When tetragonal TiLi2GeO5 (P4/nmm) (at 15 GPa) is calculated with PBEsol, the volume is 9.5 Å³/atom. Measurements on unstrained VCl2 (hexagonal, P-3m1) find a density of 3.09 g/cm³. When monoclinic VCl2 (C2/m) (-2% biaxial strain in the (001) plane) is calculated with PBE+D3(BJ), the lattice constant a is 5.710 Å, the lattice constant b is 3.509 Å, the lattice constant c is 5.917 Å, the density is 3.416 g/cm³, the mean distance to the nearest neighbour is 2.436 Å and the shortest distance from V to its first shell of neighbours is 2.436 Å. When orthorhombic AlLaO3 (Imma) (-3% biaxial strain in the (001) plane) is calculated with PBEsol, the longest distance from La to its first shell of neighbours is 3.000 Å and the strain normal to the (001) plane is 1.841 %. We ran PBEsol on hexagonal SnMn3 (P6_3/mmc) and found that its calculated band gap is 0.00 eV. We ran MACE-MPA-0+D3(BJ) (machine-learned potential) on rhombohedral Al3GaO6 (R32) (R32 order with 38% unlike pairs) and found that its volume is 8.9 Å³/atom. We ran PBE0 on In2GaAlO6 (R3) (at 10 GPa) and found that its calculated smallest direct gap is 4.651 eV. We ran rev-vdW-DF2 on monoclinic Sn5O6 (P2_1/c) (+2.4% uniaxial strain along [001]) and found that its electron effective mass is 0.66 m_e. We ran MACE-MPA-0 (machine-learned potential) on orthorhombic Nb2ZrHfO8 (Amm2) (remark: without LO-TO splitting) and found that its highest zone-center phonon is 635 cm-1. When rhombohedral TiMg2SiO6 (R3) (-3% uniaxial strain along [1-100], other dimensions held) is calculated with PET-MAD-S 1.6 (machine-learned potential), the energy relative to the unstrained cell is 10.85 meV/atom and the uniaxial stress, positive in tension is -12.57 GPa. When monoclinic W6Ta (C2/m) (-2.4% biaxial strain in the (001) plane) is calculated with GFN1-xTB (tight binding), the volume is 16.2 Å³/atom. When trigonal Zn2Pb2S3Te (P3m1) is calculated with PBE, the density is 5.496 g/cm³, the mean distance to the nearest neighbour is 2.613 Å, the lattice constant a is 4.040 Å, the lattice constant c is 16.43 Å and the mean distance from the Pb site to its 4 nearest neighbours is 2.994 Å. In the lab, SnS (Pnma) shows a smallest direct gap of 1.5 eV (orthorhombic alpha). We ran LDA on α-SnS (Pnma) and found that its calculated smallest direct gap is 0.634 eV.